Relaxed structures from a DFT study of Pd on Hf's site in HfSiO4 (I41/amd)

They can include metastable forms and reference structures, such as a clean host or a free molecule. Learned potentials proposed many of the starting structures, and made any amorphous part.

A periodic cell (Hf15O64PdSi16, charge +1, net moment 1 μB), relaxed in HSE06 with forces of up to 0.14 eV/Å left:
96
Lattice="6.5812 -6.5812 5.9708 6.5812 6.5812 5.9708 -6.5812 -6.5812 5.9708" pbc="T T T"
O -1.207 -1.649 2.655
O 1.207 -1.649 2.654
Si 0 -1.649 3.734
Hf 3.291 1.638 3.743
O 3.335 -2.857 4.155
O 3.335 -0.44 4.155
O 0 -2.855 4.816
O 0 -0.443 4.816
Hf 0.001 -4.918 5.249
Si 3.38 -1.649 5.24
O -4.508 -4.943 5.649
O 4.509 -4.943 5.649
O 4.51 1.646 5.649
O -2.081 -4.934 5.65
O 2.082 -4.934 5.651
O 2.082 1.636 5.651
O 2.13 -1.649 6.301
O 4.577 -1.649 6.348
Si -3.296 -4.938 6.726
Si 3.297 -4.939 6.726
Hf 0 -1.649 6.701
Si 3.297 1.641 6.726
Hf 6.581 4.934 6.73
O 6.582 -6.086 7.139
O -0.001 -3.713 7.135
O 6.582 -3.647 7.148
O 6.582 0.35 7.147
O 6.582 2.789 7.139
O 0.001 -6.141 7.152
Pd 6.582 -1.649 7.189
O 3.297 -6.15 7.805
O -3.296 -6.15 7.805
O -3.293 -3.726 7.802
O 3.295 -3.726 7.802
O 3.295 0.428 7.802
O 3.297 2.852 7.805
Hf -3.295 -8.23 8.211
Hf 3.294 -8.23 8.21
Si 0.001 -4.924 8.216
Si 6.582 -4.888 8.234
Hf 3.238 -1.649 8.2
Si 6.582 1.59 8.233
O -1.213 -8.23 8.586
O 1.213 -8.23 8.587
O -1.201 -1.649 8.622
O 1.202 -1.649 8.622
O 5.371 -1.649 8.701
O 7.793 -1.649 8.702
O -1.21 -4.91 9.294
O 1.212 -4.907 9.294
O 5.371 -4.91 9.306
O 7.792 -4.91 9.306
O 5.372 1.612 9.306
O 7.792 1.613 9.305
Si -0.001 -8.233 9.644
Hf 3.29 -4.943 9.712
Si 0 -1.648 9.711
Hf 3.289 1.645 9.712
Hf 9.873 1.645 9.714
Si 6.581 -1.649 9.819
O 3.247 -9.439 10.126
O 3.247 -7.022 10.127
O 3.293 -2.855 10.115
O 9.87 -2.856 10.115
O 3.294 -0.442 10.115
O 9.87 -0.442 10.115
O -0.003 -9.504 10.609
O -0.004 -6.957 10.606
O 0 -2.856 10.796
O 6.581 -2.873 10.826
O 0 -0.441 10.796
O 6.581 -0.425 10.826
Hf 0.001 -11.533 11.194
Si 3.201 -8.23 11.211
Hf 6.582 -4.961 11.22
Hf 0.001 -4.924 11.195
Si 3.283 -1.649 11.199
Si 9.88 -1.649 11.199
O 2.073 -4.936 11.619
O 4.5 -4.945 11.621
O 2.003 -8.23 12.318
O 4.45 -8.23 12.273
O 2.068 -1.649 12.274
O 4.5 -1.649 12.266
O 8.663 -1.649 12.266
O 11.095 -1.649 12.275
Si 3.285 -4.941 12.696
Hf 6.583 -1.649 12.715
O 6.581 -6.165 13.106
O 6.582 -3.738 13.122
O 3.287 -6.153 13.773
O 3.285 -3.729 13.776
Hf 3.345 -8.23 14.173
Si 6.582 -4.955 14.187
O 5.371 -4.97 15.264
O 7.793 -4.972 15.264

A periodic cell (Hf15O64PdSi16), relaxed in HSE06:
96
Lattice="6.5812 -6.5812 5.9708 6.5812 6.5812 5.9708 -6.5812 -6.5812 5.9708" pbc="T T T"
O -1.213 -1.649 2.647
O 1.213 -1.649 2.647
Si 0 -1.649 3.716
Hf 3.297 1.639 3.736
O 3.331 -2.86 4.154
O 3.332 -0.438 4.154
O 0 -2.855 4.801
O 0 -0.444 4.801
Hf 0.001 -4.92 5.244
Si 3.378 -1.649 5.237
O -4.503 -4.944 5.636
O 4.504 -4.944 5.636
O 4.504 1.646 5.636
O -2.081 -4.934 5.65
O 2.081 -4.934 5.65
O 2.082 1.636 5.65
O 2.124 -1.649 6.293
O 4.562 -1.649 6.354
Si -3.3 -4.938 6.72
Si 3.3 -4.938 6.72
Hf 0.001 -1.649 6.688
Si 3.3 1.64 6.72
Hf 6.581 4.933 6.707
O 0 -6.13 7.149
O 6.581 -6.089 7.14
O 0 -3.709 7.115
O 6.581 2.792 7.14
O 6.582 -3.647 7.162
Pd 6.583 -1.649 7.182
O 6.582 0.348 7.162
O -3.298 -6.148 7.8
O 3.298 -6.148 7.8
O -3.306 -3.723 7.794
O 3.306 -3.724 7.794
O 3.306 0.426 7.794
O 3.299 2.85 7.8
Hf -3.276 -8.23 8.215
Hf 3.276 -8.23 8.214
Si 0 -4.91 8.211
Si 6.582 -4.897 8.231
Hf 3.239 -1.649 8.193
Si 6.582 1.6 8.23
O -1.21 -8.231 8.604
O 1.21 -8.231 8.604
O -1.201 -1.649 8.614
O 1.202 -1.649 8.614
O 5.375 -1.649 8.701
O 7.789 -1.65 8.702
O -1.225 -4.865 9.264
O 1.225 -4.865 9.265
O 5.37 -4.913 9.306
O 7.792 -4.913 9.307
O 5.37 1.615 9.306
O 7.793 1.615 9.306
Si 0 -8.231 9.719
Hf 3.283 -4.941 9.707
Si 0 -1.649 9.713
Hf 3.283 1.644 9.707
Hf 9.88 1.644 9.707
Si 6.581 -1.649 9.826
O 3.25 -9.441 10.125
O 3.25 -7.02 10.125
O 3.307 -2.853 10.112
O 9.857 -2.854 10.112
O 3.307 -0.444 10.111
O 9.857 -0.445 10.111
O 0 -9.545 10.607
O 0 -6.915 10.606
O 0 -2.858 10.79
O 6.581 -2.874 10.831
O 0 -0.44 10.79
O 6.581 -0.424 10.83
Hf 0 -11.468 11.166
Si 3.203 -8.23 11.208
Hf 0.001 -4.993 11.166
Hf 6.582 -4.96 11.215
Si 3.292 -1.649 11.198
Si 9.871 -1.649 11.199
O 2.078 -4.935 11.607
O 4.5 -4.946 11.621
O 2.019 -8.23 12.325
O 4.456 -8.23 12.264
O 2.079 -1.649 12.27
O 4.506 -1.649 12.271
O 8.656 -1.649 12.271
O 11.084 -1.649 12.27
Si 3.281 -4.942 12.691
Hf 6.581 -1.65 12.762
O 6.581 -6.171 13.086
O 6.581 -3.75 13.119
O 3.275 -6.156 13.765
O 3.283 -3.731 13.771
Hf 3.343 -8.23 14.165
Si 6.581 -4.969 14.182
O 5.357 -5.014 15.235
O 7.806 -5.014 15.235

A periodic cell (Hf15O64PdSi16, charge -1, net moment 1 μB), relaxed in HSE06 with forces of up to 0.15 eV/Å left:
96
Lattice="6.5812 -6.5812 5.9708 6.5812 6.5812 5.9708 -6.5812 -6.5812 5.9708" pbc="T T T"
O -1.213 -1.647 2.639
O 1.207 -1.647 2.639
Si -0.003 -1.647 3.713
Hf 3.294 1.647 3.727
O 3.298 -2.857 4.137
O 3.298 -0.437 4.137
O -0.004 -2.863 4.782
O -0.004 -0.432 4.782
Hf -0.002 -4.933 5.228
Si 3.315 -1.647 5.227
O -4.503 -4.931 5.629
O -2.082 -4.933 5.638
O 2.076 -4.933 5.638
O 4.498 -4.931 5.629
O 2.076 1.639 5.638
O 4.498 1.637 5.629
O 2.062 -1.647 6.271
O 4.469 -1.647 6.347
Si -3.299 -4.933 6.71
Si 3.293 -4.934 6.71
Hf -0.003 -1.646 6.7
Si 3.293 1.639 6.71
Hf 6.578 4.935 6.705
O -0.003 -6.133 7.145
O 6.578 -6.093 7.136
O -0.003 -3.716 7.107
O 6.58 -3.657 7.114
Pd 6.58 -1.647 7.077
O 6.58 0.362 7.114
O 6.578 2.8 7.136
O -3.301 -6.147 7.785
O 3.296 -6.147 7.786
O -3.292 -3.728 7.791
O 3.285 -3.728 7.79
O 3.286 0.434 7.79
O 3.296 2.853 7.785
Hf -3.282 -8.228 8.205
Hf 3.277 -8.228 8.202
Si -0.003 -4.912 8.204
Si 6.578 -4.878 8.206
Hf 3.276 -1.647 8.186
Si 6.579 1.584 8.206
O -1.217 -8.229 8.587
O 1.211 -8.229 8.588
O -1.209 -1.648 8.615
O 1.203 -1.647 8.614
O 5.313 -1.647 8.777
O 7.844 -1.647 8.778
O -1.228 -4.871 9.257
O 1.221 -4.872 9.258
O 5.367 -4.894 9.286
O 7.789 -4.895 9.287
O 5.367 1.6 9.286
O 7.789 1.601 9.286
Si -0.004 -8.228 9.696
Hf 3.281 -4.934 9.695
Si -0.003 -1.647 9.706
Hf 3.28 1.64 9.695
Hf 9.876 1.64 9.697
Si 6.578 -1.647 9.79
O 3.278 -9.438 10.108
O 3.277 -7.019 10.108
O 3.264 -2.863 10.122
O 9.893 -2.864 10.122
O 3.264 -0.431 10.122
O 9.892 -0.431 10.122
O -0.004 -9.544 10.58
O -0.004 -6.912 10.579
O -0.002 -2.857 10.787
O 6.578 -2.867 10.839
O -0.002 -0.437 10.787
O 6.578 -0.428 10.838
Hf -0.003 -11.46 11.165
Si 3.259 -8.228 11.199
Hf -0.003 -4.997 11.166
Hf 6.579 -4.942 11.199
Si 3.277 -1.647 11.189
Si 9.879 -1.647 11.189
O 2.078 -4.945 11.599
O 4.498 -4.943 11.609
O 4.512 -8.228 12.244
O 2.105 -8.228 12.317
O 2.072 -1.647 12.273
O 4.493 -1.647 12.26
O 8.663 -1.647 12.26
O 11.085 -1.647 12.272
Si 3.282 -4.942 12.681
Hf 6.579 -1.648 12.726
O 6.578 -6.16 13.078
O 6.578 -3.743 13.115
O 3.289 -6.147 13.762
O 3.28 -3.729 13.756
Hf 3.299 -8.228 14.159
Si 6.578 -4.963 14.175
O 5.354 -5.004 15.228
O 7.803 -5.003 15.229

A periodic cell (Hf15O64PdSi16, charge -2, net moment 2 μB), relaxed in HSE06 with forces of up to 0.17 eV/Å left:
96
Lattice="6.5812 -6.5812 5.9708 6.5812 6.5812 5.9708 -6.5812 -6.5812 5.9708" pbc="T T T"
O -1.222 -1.647 2.67
O 1.223 -1.647 2.67
Si 0 -1.647 3.731
Hf 3.296 1.649 3.73
O 3.306 -2.857 4.149
O 3.307 -0.436 4.149
O 0 -2.869 4.792
O 0 -0.424 4.792
Hf 0 -4.942 5.22
Si 3.293 -1.646 5.241
O -4.494 -4.943 5.632
O -2.076 -4.932 5.645
O 2.076 -4.932 5.644
O 4.495 -4.943 5.631
O 2.076 1.639 5.645
O 4.494 1.651 5.631
O 2.033 -1.646 6.263
O 4.43 -1.648 6.374
Si -3.293 -4.934 6.717
Si 3.294 -4.934 6.716
Pd 6.579 -1.671 6.716
Hf 0 -1.646 6.718
Si 3.293 1.642 6.716
Hf 6.582 4.932 6.715
O 0.001 -6.139 7.146
O 6.581 -3.803 7.06
O 0.001 -3.723 7.116
O 6.581 0.5 7.057
O 6.582 -6.197 7.17
O 6.582 2.9 7.17
O -3.295 -6.152 7.788
O 3.296 -6.151 7.788
O -3.285 -3.733 7.802
O 3.285 -3.733 7.801
O 3.283 0.442 7.802
O 3.296 2.859 7.788
Hf -3.286 -8.228 8.21
Hf 3.287 -8.227 8.212
Si 0 -4.92 8.211
Si 6.582 -4.939 8.194
Hf 3.33 -1.646 8.209
Si 6.582 1.637 8.189
O -1.218 -8.229 8.571
O 1.219 -8.229 8.571
O -1.212 -1.646 8.622
O 1.213 -1.646 8.622
O 5.279 -1.645 8.826
O 7.886 -1.645 8.828
O -1.227 -4.885 9.262
O 1.228 -4.885 9.262
O 5.37 -4.923 9.284
O 7.793 -4.923 9.285
O 5.371 1.627 9.283
O 7.792 1.627 9.283
Si 0 -8.222 9.663
Hf 3.286 -4.933 9.703
Si 0 -1.646 9.702
Si 6.582 -1.645 9.74
Hf 3.289 1.641 9.702
Hf 9.875 1.641 9.701
O 3.275 -9.438 10.12
O 3.274 -7.017 10.12
O 3.244 -2.873 10.14
O 9.92 -2.873 10.141
O 3.243 -0.419 10.14
O 9.921 -0.419 10.141
O 0 -9.521 10.587
O 0 -6.914 10.567
O 0 -2.858 10.782
O 6.582 -2.864 10.832
O 0 -0.433 10.781
O 6.581 -0.428 10.833
Hf 0.001 -11.48 11.195
Si 3.288 -8.227 11.212
Hf 0.001 -4.976 11.196
Hf 6.581 -4.932 11.193
Si 3.276 -1.646 11.192
Si 9.887 -1.646 11.192
O 2.088 -4.93 11.602
O 4.506 -4.942 11.616
O 4.549 -8.227 12.233
O 2.15 -8.229 12.344
O 2.078 -1.646 12.286
O 4.494 -1.646 12.258
O 8.67 -1.646 12.259
O 11.085 -1.646 12.286
Si 3.288 -4.939 12.687
Hf 6.581 -1.645 12.686
O 6.582 -6.149 13.09
O 6.582 -3.734 13.116
O 3.299 -6.14 13.772
O 3.286 -3.722 13.759
Hf 3.251 -8.227 14.179
Si 6.582 -4.95 14.183
O 5.356 -4.98 15.236
O 7.808 -4.98 15.235

A periodic cell (Hf15O64PdSi16, charge -3, net moment 1 μB), relaxed in HSE06:
96
Lattice="6.5812 -6.5812 5.9708 6.5812 6.5812 5.9708 -6.5812 -6.5812 5.9708" pbc="T T T"
O -1.227 -1.639 2.679
O 1.227 -1.639 2.68
Si 0 -1.639 3.733
Hf 3.298 1.659 3.732
O 3.299 -2.85 4.141
O 3.299 -0.428 4.141
O 0 -2.865 4.787
O 0 -0.413 4.787
Hf 0 -4.937 5.227
Si 3.271 -1.639 5.235
O -4.493 -4.932 5.631
O 4.494 -4.932 5.631
O 4.494 1.653 5.631
O -2.077 -4.922 5.651
O 2.077 -4.922 5.651
O 2.077 1.643 5.651
O 1.999 -1.639 6.239
O 4.386 -1.639 6.37
Si -3.297 -4.924 6.718
Si 3.297 -4.924 6.718
Hf 0 -1.639 6.722
Pd 6.582 -1.638 6.705
Si 3.297 1.645 6.718
Hf 6.582 4.942 6.714
O 6.582 -3.838 7.066
O 0.001 -3.719 7.112
O 6.582 0.56 7.066
O 6.582 -6.224 7.199
O 0.001 -6.131 7.154
O 6.582 2.947 7.199
O -3.298 -6.143 7.786
O 3.298 -6.143 7.786
O -3.29 -3.727 7.805
O 3.291 -3.727 7.805
O 3.29 0.449 7.805
O 3.298 2.865 7.785
Hf -3.283 -8.221 8.207
Hf 3.284 -8.221 8.209
Si 6.582 -4.952 8.201
Si 0 -4.91 8.217
Hf 3.347 -1.639 8.202
Si 6.582 1.674 8.202
O -1.221 -8.221 8.563
O 1.221 -8.221 8.563
O -1.214 -1.639 8.622
O 1.214 -1.639 8.622
O 5.218 -1.639 8.928
O 7.946 -1.639 8.929
O -1.237 -4.85 9.251
O 1.238 -4.85 9.251
O 5.37 -4.922 9.295
O 7.793 -4.922 9.296
O 5.37 1.645 9.296
O 7.793 1.644 9.296
Si 0 -8.22 9.669
Hf 3.284 -4.922 9.705
Si 0 -1.639 9.703
Si 6.582 -1.639 9.737
Hf 3.284 1.644 9.704
Hf 9.879 1.644 9.702
O 3.283 -9.432 10.112
O 3.283 -7.009 10.111
O 3.215 -2.876 10.156
O 9.949 -2.876 10.156
O 3.215 -0.402 10.155
O 9.949 -0.402 10.156
O 0 -9.588 10.473
O 0 -6.852 10.471
O 0 -2.853 10.785
O 6.582 -2.86 10.842
O 0 -0.425 10.784
O 6.582 -0.418 10.842
Hf 0.001 -11.457 11.206
Si 3.311 -8.22 11.206
Hf 0.001 -4.984 11.207
Hf 6.581 -4.923 11.198
Si 3.271 -1.639 11.19
Si 9.892 -1.639 11.19
O 2.088 -4.928 11.602
O 4.505 -4.938 11.622
O 4.583 -8.22 12.21
O 2.196 -8.22 12.341
O 2.08 -1.639 12.293
O 4.492 -1.639 12.253
O 8.671 -1.639 12.254
O 11.083 -1.639 12.294
Si 3.284 -4.936 12.689
Hf 6.581 -1.639 12.687
O 6.582 -6.14 13.083
O 6.582 -3.729 13.124
O 3.291 -6.133 13.775
O 3.283 -3.716 13.756
Hf 3.235 -8.22 14.172
Si 6.582 -4.949 14.188
O 5.344 -5.008 15.221
O 7.819 -5.008 15.221

A periodic cell (Hf15O64PdSi16, charge -4), relaxed in HSE06 with forces of up to 0.18 eV/Å left:
96
Lattice="6.5812 -6.5812 5.9708 6.5812 6.5812 5.9708 -6.5812 -6.5812 5.9708" pbc="T T T"
O -1.237 -1.639 2.699
O 1.238 -1.639 2.699
Si 0 -1.64 3.74
Hf 3.301 1.673 3.739
O 3.287 -0.421 4.149
O 3.288 -2.858 4.15
O 0 -2.865 4.795
O 0 -0.413 4.794
Si 3.252 -1.639 5.234
Hf 0.001 -4.938 5.255
O -4.491 -4.954 5.629
O 4.491 -4.954 5.63
O 4.492 1.673 5.63
O -2.079 -4.918 5.669
O 2.079 -4.918 5.67
O 2.079 1.639 5.67
Pd 6.583 -1.629 6.122
O 1.992 -1.64 6.249
O 4.38 -1.637 6.348
Si -3.304 -4.923 6.727
Si 3.304 -4.923 6.727
Hf 0.001 -1.642 6.744
Si 3.304 1.644 6.727
Hf 6.581 4.942 6.728
O 6.581 -3.88 7.069
O 0.001 -3.723 7.101
O 6.582 0.605 7.071
O 0 -6.126 7.188
O 6.582 -6.263 7.258
O 6.582 2.988 7.26
O -3.294 -6.137 7.8
O 3.294 -6.138 7.801
O -3.343 -3.717 7.799
O 3.342 -3.717 7.798
O 3.339 0.439 7.799
O 3.295 2.86 7.799
Hf -3.259 -8.222 8.229
Hf 3.259 -8.222 8.227
Si 6.581 -4.964 8.223
Hf 3.388 -1.639 8.2
Si 6.581 1.69 8.224
Si 0 -4.895 8.251
O -1.225 -8.224 8.634
O 1.226 -8.223 8.635
O -1.223 -1.641 8.643
O 1.224 -1.641 8.644
O 5.266 -1.639 8.862
O 7.898 -1.639 8.862
O -1.279 -4.695 9.213
O 1.28 -4.696 9.214
O 5.371 -4.923 9.318
O 7.793 -4.923 9.318
O 5.37 1.646 9.32
O 7.793 1.646 9.319
Hf 3.281 -4.908 9.707
Si 0 -1.641 9.715
Si 6.582 -1.639 9.748
Hf 3.281 1.63 9.705
Hf 9.882 1.63 9.708
Si 0 -8.218 9.829
O 3.295 -9.439 10.121
O 3.295 -7.002 10.12
O -0.001 -6.594 10.144
O -0.001 -9.836 10.166
O 3.273 -2.868 10.169
O 9.891 -2.868 10.17
O 3.272 -0.41 10.169
O 9.891 -0.41 10.169
O 0.001 -2.845 10.813
O 0.001 -0.435 10.812
O 6.581 -2.857 10.86
O 6.581 -0.422 10.86
Hf -0.001 -11.483 11.222
Si 3.331 -8.22 11.206
Hf -0.001 -4.957 11.225
Hf 6.582 -4.922 11.225
Si 3.295 -1.639 11.213
Si 9.868 -1.639 11.213
O 2.09 -4.909 11.6
O 4.503 -4.943 11.64
O 4.59 -8.221 12.22
O 2.203 -8.219 12.32
O 2.09 -1.638 12.299
O 4.505 -1.639 12.293
O 8.657 -1.639 12.292
O 11.073 -1.638 12.299
Si 3.278 -4.937 12.697
Hf 6.582 -1.641 12.772
O 6.582 -6.142 13.071
O 6.581 -3.738 13.158
O 3.242 -6.142 13.77
O 3.286 -3.722 13.77
Hf 3.194 -8.22 14.173
Si 6.582 -4.97 14.218
O 5.304 -5.157 15.184
O 7.859 -5.157 15.185

A periodic cell (Hf15O64PdSi16, charge -2), relaxed in HSE06 with forces of up to 0.21 eV/Å left:
96
Lattice="6.5812 -6.5812 5.9708 6.5812 6.5812 5.9708 -6.5812 -6.5812 5.9708" pbc="T T T"
O -1.222 -1.646 2.675
O 1.223 -1.646 2.676
Si 0 -1.646 3.734
Hf 3.298 1.653 3.732
O 3.345 -2.856 4.161
O 3.345 -0.436 4.161
O 0 -2.866 4.798
O 0 -0.427 4.799
Hf -0.001 -4.952 5.221
Si 3.36 -1.646 5.257
O -4.498 -4.939 5.634
O -2.079 -4.93 5.644
O 2.08 -4.93 5.642
O 4.499 -4.939 5.633
O 2.08 1.637 5.643
O 4.499 1.646 5.634
O 2.096 -1.646 6.277
O 4.524 -1.645 6.396
Pd 6.582 -1.646 6.646
Si -3.296 -4.933 6.718
Si 3.297 -4.933 6.718
Hf 0 -1.646 6.713
Si 3.297 1.64 6.717
Hf 6.583 4.935 6.721
O 6.581 -3.744 7.039
O 6.581 0.451 7.039
O 0.001 -6.133 7.147
O 0.001 -3.718 7.105
O 6.581 -6.16 7.165
O 6.581 2.868 7.165
O -3.296 -6.149 7.794
O 3.296 -6.148 7.794
O -3.296 -3.728 7.799
O 3.296 -3.729 7.799
O 3.296 0.436 7.799
O 3.297 2.856 7.794
Hf -3.277 -8.228 8.209
Hf 3.277 -8.228 8.213
Si 0 -4.91 8.207
Si 6.582 -4.892 8.181
Hf 3.339 -1.646 8.238
Si 6.582 1.6 8.18
O -1.218 -8.228 8.551
O 1.218 -8.228 8.551
O -1.209 -1.647 8.612
O 1.209 -1.647 8.612
O 5.24 -1.647 8.9
O 7.923 -1.647 8.902
O -1.23 -4.856 9.253
O 1.231 -4.856 9.253
O 5.371 -4.9 9.278
O 7.791 -4.9 9.278
O 5.371 1.608 9.277
O 7.791 1.607 9.278
Si 0 -8.228 9.646
Hf 3.284 -4.928 9.705
Si 0 -1.646 9.699
Si 6.581 -1.647 9.747
Hf 3.284 1.636 9.705
Hf 9.879 1.636 9.7
O 3.237 -9.438 10.132
O 3.237 -7.017 10.132
O 3.212 -2.876 10.151
O 9.952 -2.876 10.151
O 3.212 -0.416 10.151
O 9.951 -0.416 10.151
O 0 -9.572 10.493
O 0 -6.882 10.491
O 0 -2.854 10.787
O 6.582 -2.866 10.845
O 0 -0.439 10.787
O 6.582 -0.427 10.844
Hf 0.002 -11.483 11.176
Si 3.222 -8.227 11.227
Hf 0.001 -4.972 11.177
Hf 6.581 -4.922 11.192
Si 3.265 -1.646 11.198
Si 9.899 -1.646 11.198
O 2.083 -4.935 11.605
O 4.502 -4.944 11.615
O 4.487 -8.228 12.247
O 2.072 -1.646 12.299
O 4.487 -1.646 12.256
O 8.676 -1.646 12.256
O 11.091 -1.646 12.3
O 2.058 -8.227 12.366
Si 3.285 -4.941 12.689
Hf 6.58 -1.646 12.679
O 6.582 -6.156 13.076
O 6.582 -3.741 13.118
O 3.286 -6.146 13.77
O 3.285 -3.724 13.764
Hf 3.244 -8.227 14.206
Si 6.581 -4.963 14.178
O 5.351 -5.016 15.224
O 7.812 -5.016 15.224

A periodic cell (Hf15O64PdSi16, charge +2), relaxed in DD-RSH-CAM with forces of up to 0.16 eV/Å left:
96
Lattice="6.5812 -6.5812 5.9708 6.5812 6.5812 5.9708 -6.5812 -6.5812 5.9708" pbc="T T T"
O -1.196 -1.66 2.658
O 1.213 -1.642 2.674
Si -0.003 -1.65 3.736
Hf 3.292 1.622 3.747
O 3.364 -2.837 4.151
O 3.346 -0.446 4.167
O -0.016 -2.833 4.843
O -0.02 -0.464 4.832
Hf -0.006 -4.923 5.241
Si 3.412 -1.648 5.236
O 2.083 -4.884 5.636
O 4.495 -4.93 5.626
O 2.104 1.625 5.649
O 4.523 1.623 5.64
O -4.508 -4.901 5.656
O -2.096 -4.9 5.658
O 2.172 -1.656 6.304
O 4.598 -1.619 6.35
Si -3.303 -4.906 6.735
Si 3.297 -4.911 6.704
Hf 0.141 -1.658 6.686
Si 3.317 1.628 6.72
Hf 6.613 4.963 6.749
O 0.034 -6.128 7.126
O 6.582 -6.065 7.143
O 6.498 0.362 7.147
O 6.589 2.792 7.124
O -0.019 -3.712 7.153
O 6.559 -3.615 7.163
Pd 6.462 -1.628 7.177
O -3.295 -6.124 7.806
O 3.299 -6.12 7.764
O -3.321 -3.711 7.837
O 3.316 -3.707 7.792
O 3.315 0.423 7.799
O 3.327 2.838 7.788
Hf -3.271 -8.218 8.219
Hf 3.31 -8.224 8.153
Si 0.014 -4.938 8.213
Si 6.582 -4.867 8.227
Hf 3.27 -1.633 8.234
Si 6.559 1.604 8.227
O 1.228 -8.337 8.521
O -1.175 -8.116 8.637
O 1.238 -1.653 8.62
O -1.139 -1.646 8.588
O 7.803 -1.638 8.593
O 5.412 -1.68 8.736
O -1.167 -5 9.321
O 1.217 -4.891 9.288
O 5.385 -4.895 9.308
O 7.785 -4.912 9.305
O 5.367 1.638 9.311
O 7.769 1.625 9.292
Si 0.055 -8.426 9.603
Hf 3.302 -4.904 9.687
Si 0.043 -1.645 9.706
Hf 3.269 1.648 9.71
Hf 9.873 1.665 9.703
Si 6.672 -1.653 9.799
O 3.233 -6.983 10.017
O 3.119 -9.412 10.085
O 3.312 -2.831 10.126
O 3.314 -0.439 10.127
O 9.897 -0.444 10.147
O 9.927 -2.851 10.153
O -0.092 -9.642 10.544
O 0.501 -7.178 10.698
O 0.019 -2.851 10.779
O 6.66 -2.862 10.816
O 0.025 -0.469 10.797
O 6.639 -0.433 10.799
Si 3.004 -8.155 11.051
Hf -0.015 -11.537 11.165
Hf 6.581 -4.959 11.219
Hf 0.02 -4.859 11.19
Si 3.31 -1.635 11.213
Si 9.915 -1.644 11.224
O 1.332 -7.843 11.635
O 4.487 -4.971 11.622
O 2.076 -4.949 11.623
O 3.921 -8.216 12.325
O 2.102 -1.641 12.286
O 4.519 -1.642 12.281
O 8.698 -1.641 12.26
O 11.122 -1.641 12.283
Si 3.284 -4.954 12.703
Hf 6.602 -1.645 12.704
O 6.596 -6.19 13.079
O 6.547 -3.768 13.119
O 3.222 -6.157 13.789
O 3.304 -3.735 13.771
Si 6.572 -4.995 14.175
Hf 3.427 -8.218 14.323
O 5.352 -5.085 15.218
O 7.791 -5.036 15.228

A periodic cell (Hf15O64PdSi16, charge +1, net moment 1 μB), relaxed in DD-RSH-CAM:
96
Lattice="6.5812 -6.5812 5.9708 6.5812 6.5812 5.9708 -6.5812 -6.5812 5.9708" pbc="T T T"
O -1.2 -1.642 2.654
O 1.2 -1.642 2.654
Si 0 -1.649 3.732
Hf 3.29 1.636 3.742
O 3.331 -2.85 4.157
O 3.339 -0.448 4.16
O 0 -2.853 4.808
O 0 -0.453 4.814
Hf 0 -4.921 5.244
Si 3.377 -1.651 5.243
O -4.5 -4.937 5.65
O 4.501 -4.937 5.65
O -2.086 -4.936 5.651
O 2.086 -4.935 5.651
O 2.095 1.636 5.652
O 4.51 1.65 5.653
O 2.132 -1.652 6.299
O 4.568 -1.637 6.346
Si -3.295 -4.938 6.724
Si 3.296 -4.938 6.724
Hf 0 -1.652 6.696
Si 3.301 1.642 6.727
Hf 6.582 4.975 6.734
O 6.582 -6.063 7.145
O 0 -3.721 7.142
O 6.582 0.336 7.14
O 6.582 2.783 7.14
O 0.001 -6.135 7.154
O 6.582 -3.631 7.196
Pd 6.582 -1.662 7.206
O -3.296 -6.142 7.804
O 3.296 -6.142 7.803
O -3.29 -3.733 7.802
O 3.291 -3.733 7.802
O 3.299 0.434 7.798
O 3.303 2.847 7.803
Hf -3.297 -8.229 8.213
Hf 3.297 -8.229 8.213
Si 0.001 -4.927 8.217
Si 6.582 -4.885 8.248
Hf 3.234 -1.646 8.193
Si 6.582 1.577 8.225
O 1.207 -8.25 8.587
O -1.207 -8.249 8.587
O -1.195 -1.638 8.623
O 1.196 -1.638 8.623
O 5.392 -1.651 8.693
O 7.771 -1.651 8.693
O -1.196 -4.925 9.304
O 1.198 -4.922 9.303
O 5.377 -4.914 9.315
O 7.786 -4.914 9.315
O 5.379 1.602 9.296
O 7.785 1.602 9.296
Si 0 -8.361 9.631
Hf 3.292 -4.945 9.713
Si 0 -1.618 9.709
Hf 3.285 1.643 9.713
Hf 9.878 1.643 9.713
Si 6.581 -1.651 9.825
O 3.251 -9.431 10.128
O 3.242 -7.029 10.13
O 3.291 -2.85 10.116
O 9.872 -2.85 10.115
O 3.3 -0.451 10.112
O 9.863 -0.451 10.112
O -0.004 -6.95 10.539
O 0 -9.511 10.669
O 6.581 -2.868 10.827
O 0 -2.823 10.791
O 0 -0.43 10.797
O 6.581 -0.435 10.827
Hf 0 -11.484 11.185
Si 3.204 -8.232 11.213
Hf 6.582 -4.966 11.226
Hf 0.001 -4.841 11.204
Si 3.284 -1.648 11.197
Si 9.879 -1.648 11.197
O 2.072 -4.932 11.624
O 4.487 -4.945 11.623
O 2.012 -8.218 12.316
O 4.448 -8.233 12.27
O 2.075 -1.646 12.271
O 4.493 -1.65 12.266
O 8.67 -1.65 12.265
O 11.088 -1.646 12.271
Si 3.281 -4.94 12.698
Hf 6.582 -1.65 12.718
O 6.582 -6.164 13.098
O 6.582 -3.752 13.123
O 3.283 -6.147 13.769
O 3.279 -3.734 13.773
Hf 3.348 -8.227 14.164
Si 6.581 -4.966 14.186
O 5.372 -4.987 15.251
O 7.791 -4.987 15.251
